First-principles data

Q: What does rVV10 give for the Mg-Zr-Co-Ni compound MgZrCo2Ni2 [P-4m2, no. 115] (m/n superlattice, m = 2, n = 2)?
A: The cell volume per atom is 13.6 Å³/atom.

Q: What does PET-OMat-S+D3(BJ) (machine-learned potential) give for KAgBr2 [Pmmm] (3 + 3 superlattice)?
A: The cell volume per atom is 28.9 Å³/atom.

Q: What does PET-OMat-S (machine-learned potential) give for the Ti-Ni-Pt-Ga compound TiNiPt2Ga2 [Amm2, no. 38]?
A: The cell volume per atom is 14.6 Å³/atom.

Q: What does TM give for the Hf-Pd-Ru-Cu compound HfPdRuCu [P4/mmm, no. 123] (m/n superlattice, m = 1, n = 1)?
A: The cell volume per atom is 14.7 Å³/atom.

Q: What does PBEsol give for the Zr-Ni compound Zr4Ni [I4/m, no. 87]?
A: The cell volume per atom is 19.6 Å³/atom.

As measured, ZrSiO4 (I41/amd) has a volume of 10.86 Å³/atom (diffraction).
Task: estimate the PBEsol result for ZrSiO4 [I41/amd].
Answer: cell volume per atom 10.9 Å³/atom

Task: estimate the HSE06 result for Sn3Ge3S2Se2Te2 [Pmn21] (2 + 2 superlattice).
Answer: cell volume per atom 26.4 Å³/atom

Task: estimate the SevenNet-l3i5 (machine-learned potential) result for AuInGeSe2S2 [C2, no. 5] (m/n superlattice, m = 1, n = 1).
Answer: cell volume per atom 25.6 Å³/atom